Calculated properties

trigonal VSn3S4Te4 (P3m1)
functional: HSE06
remark: doubtful: it includes the strain energy of another functional's geometry
formation energy per atom: -0.31 eV/atom

hexagonal intermetallic MgPtGa (P-6m2)
functional: HSEsol
calculated bandgap: 0.00 eV

orthorhombic intermetallic Ta2Mn3Al (Cmmm), -1.2% biaxial strain in the (001) plane
functional: PBEsol
electronic DOS in a window of about ±0.2 eV centered on the Fermi energy: 0.746 states/eV per atom
spin polarization near the Fermi level: -70.31 %
maximum atom-resolved spin moment: 0.756 Bohr magnetons
elastic strain energy: 5.144 meV per atom
average in-plane stress (tensile positive): -5.050 GPa

trigonal Cd6S2SeTe3 (P3m1)
functional: PBEsol+D3
remark: doubtful: it includes the strain energy of another functional's geometry
formation energy per atom: -0.37 eV/atom

monoclinic TiSTe (P2/m)
functional: rVV10
remark: without LO-TO splitting
highest phonon wavenumber at q = 0 (without LO–TO splitting): 336 1/cm

tetragonal intermetallic Fe6Co2MnNi (I4mm), I4mm order with 71% unlike pairs
functional: PBEsol
ρ_calc: 8.597 g/cm3
average nearest-neighbor distance ⟨dNN⟩: 2.413 Å
a: 3.935 Å
cell length c: 28.27 Å

monoclinic magnesium lanthanum iron oxide MgLa2FeO6 (C2/m), at 4 GPa
functional: PBEsol+SOC
electronic DOS in a window of about ±0.2 eV centered on the Fermi energy: 0.519 states/eV per atom
maximum atom-resolved spin moment: 1.663 Bohr magnetons
max. abs. orbital moment on a single atom: 0.063 Bohr magnetons

hexagonal nickel silicide Ni5Si (P-62m), +2.25% uniaxial strain along [11-20]
functional: PBEsol
electronic DOS in a window of about ±0.2 eV centered on the Fermi energy: 1.258 states/eV per atom
elastic strain energy: 3.589 meV per atom
axial stress under uniaxial loading (tensile positive): 4.967 GPa

monoclinic intermetallic Ti3NbFe (C2/m), at 2 GPa
functional: OFR2
electronic DOS in a window of about ±0.2 eV centered on the Fermi energy: 1.014 states/eV per atom

orthorhombic SnH3Br (Cmc2_1)
functional: MACE-MPA-0+D3(BJ) (machine-learned potential)
remark: doubtful: it relaxed to a cell whose proportions differ from the given one's by over 8%
lowest optical phonon frequency at Γ (imaginary shown as negative): 36.99 1/cm

rhombohedral tantalum niobium vanadium carbide Ta2Nb2VC5 (R3m), +1.5% biaxial strain in the (0001) plane
functional: LAK
electronic DOS in a window of about ±0.2 eV centered on the Fermi energy: 0.357 states/eV per atom

Pd5Ni4 (Immm)
functional: MEAM (force field)
cell volume per atom: 13.3 Å³ per atom

TiSnPt2S8 (C2/m), +1.6% uniaxial strain along [001], other dimensions held
functional: PBEsol
elastic strain energy: 1.147 meV per atom
axial stress under uniaxial loading (tensile positive): 1.258 GPa

monoclinic silver phosphide Ag3P11 (Cm), -2% biaxial strain in the (100) plane
functional: HSE06
calculated Eg^dir: 1.806 eV
median of the energy distribution of optical transitions: 4.765 eV

monoclinic ordered Ge0.25Si0.75O2 (P2/m)
functional: PBEsol
calculated bandgap: 3.84 eV

tetragonal Pr2Zr2O5S2 (I4/mmm), -3% biaxial strain in the (001) plane
functional: HSE06
magnetic moment: 0.36 μ_B/atom

monoclinic Cu2N2C2SO (Pm)
functional: rev-vdW-DF2
Hill shear modulus: 5.09 GPa
isotropic Young's modulus in the Voigt–Reuss–Hill (VRH) scheme: 13.61 GPa
Poisson's ratio (Voigt–Reuss–Hill average): 0.336
polycrystalline longitudinal elastic wave velocity vl: 2.617 km/s
polycrystalline shear wave velocity: 1.300 km/s

GdCuF6 (R-3m)
functional: r2SCAN
formation energy per atom: -2.92 eV/atom

trigonal CSi5 (P3m1)
functional: LDA
cell volume per atom: 16.1 Å³ per atom

tetragonal VGeO4 (I-4)
functional: PBEsol
remark: without LO-TO splitting
highest phonon wavenumber at q = 0 (without LO–TO splitting): 832 1/cm

orthorhombic intermetallic Ru3Pd3Al5In (Cmm2)
functional: LAK
remark: doubtful: it includes the strain energy of another functional's geometry
formation energy per atom: -0.72 eV/atom

HoSH (P-6m2)
functional: v2-sregTM
electronic DOS in a window of about ±0.2 eV centered on the Fermi energy: 1.735 states/eV per atom
mean Fermi speed: 0.429 10⁵ m/s
spin polarization near the Fermi level: -96.79 %
maximum atom-resolved spin moment: 3.881 Bohr magnetons

Cu (Fm-3m)
functional: r2SCAN
cell volume per atom: 11.5 Å³ per atom
experimental value: volume = 11.83 Å³/atom (diffraction)

Na4Ga3Ge (Pmm2)
functional: PET-OMAD-S (machine-learned potential)
formation energy per atom: -0.04 eV/atom

orthorhombic Zn2SnGeN4 (Pmn2_1), +2.25% biaxial strain in the (010) plane
functional: r2SCAN
electron band mass: 0.11 m0

trigonal In2Ga2PSb3 (P3m1), -0.8% biaxial strain in the (0001) plane
functional: optPBE-vdW
cell volume per atom: 30.9 Å³ per atom

rhombohedral intermetallic Y2Zr2Rh3 (R-3m)
functional: MACE-MPA-0 (machine-learned potential)
remark: without LO-TO splitting
highest phonon wavenumber at q = 0 (without LO–TO splitting): 188 1/cm

cubic Rb2SeI6 (Fm-3m)
functional: vdW-DF-C09
cell volume per atom: 39.3 Å³ per atom

trigonal WHfS2Te2 (P-3m1), -1.5% biaxial strain in the (0001) plane, other dimensions held
functional: HSE06+D3(BJ)
calculated bandgap: 0.00 eV

monoclinic intermetallic MnAu3Al (P2_1/m)
functional: r2SCAN
cell volume per atom: 16.4 Å³ per atom

hcp Ru (P63/mmc)
functional: GW (G0W0 from PBEsol)
calculated bandgap: 0.00 eV
experimental value: band gap = 0 eV (hexagonal, a metal, no gap)

orthorhombic InAl3AsSb3 (Pmm2)
functional: r2SCAN
Hill shear modulus: 31.33 GPa
isotropic Young's modulus in the Voigt–Reuss–Hill (VRH) scheme: 79.32 GPa
Poisson's ratio (Voigt–Reuss–Hill average): 0.266
empirically estimated Vickers hardness: 4.731 GPa
polycrystalline longitudinal elastic wave velocity vl: 4.649 km/s